According to PET-MAD-S 1.6 (machine-learned potential), Ba2MgInGe2 [Pmm2] has a V/N of 31.3 Å^3/atom.
At the PET-OMAD-S (machine-learned potential) level, gallium phosphide [C2/m] shows a V/N of 20.1 Å^3/atom. In the lab, GaP (F-43m) shows a volume of 20.24 Å³/atom (diffraction).
At the DFT (PBE) level, FeTiS₂ [P3̄m1] shows a V/N of 14.5 Å^3/atom.
At the DFT (PBEsol) level, ZnGeO3 [C2/m] shows a V/N of 10.5 Å^3/atom.